First-principles data

formula  symmetry  case  theory  result  experiment
V₂MoO₈  Cmm2  uniaxially strained by -2.25% along [010]  DFT (PBEsol)  energy relative to the unstrained cell 4.582 meV/atom; uniaxial stress, positive in tension -4.712 GPa  -
fluorite CaF₂  -  uniaxially strained by +1.5% along [110]  DFT (LDA)  theoretical smallest direct gap 7.163 eV  unstrained CaF2 (Fm-3m): smallest direct gap = 12.1 eV (far-UV reflectance)
Lu₂Ni₂Al  Immm  -  DFT (r2SCAN)  lowest optical phonon at the zone centre (negative if imaginary) 106.5 cm⁻¹  -
TiNiAl₂  P4/mmm  -  DFT (r2SCAN)  theoretical band gap 0.00 eV  -
Ge5Si3  Cm  +2% biaxial strain in the (010) plane, other dimensions held  DFT (r2SCAN)  theoretical smallest direct gap 0.790 eV  -
Mg8SeSTe6  Pm  -  DFT (LDA)  mean electron mass 0.18 m_e  -
ZnGeP2  Pna21  -  hybrid DFT (HSE06)  theoretical smallest direct gap 2.001 eV  ZnGeP2 (chalcopyrite, I-42d): smallest direct gap = 2.34 eV (298 K, at Gamma)
palmierite-type Ba₃Nb₂O₈  -  biaxial ε∥ = -1.6%, (0001) plane  DFT (PBEsol)  lowest optical phonon at the zone centre (negative if imaginary) -52.29 cm⁻¹; mean electronic relative permittivity 3.943; long-wavelength refractive index (mean over directions) 1.986; birefringence (extraordinary less ordinary index) 0.032  -
SrNiSi  P4/nmm  biaxial ε∥ = +1%, (001) plane  WC  density of states within about 0.2 eV of the Fermi level 0.638 states/eV per atom  -
BaCu3  R-3m  on the lattice of BaPt3  HSEsol  density of states within about 0.2 eV of the Fermi level 0.345 states/eV per atom  -
Cu₂InBTe₂Se₂  P1  -  DFT (PBEsol)  mean electron mass 0.08 m_e  -
HgZnS₂  Pmc2₁  -  SCAN0  theoretical band gap 2.44 eV  -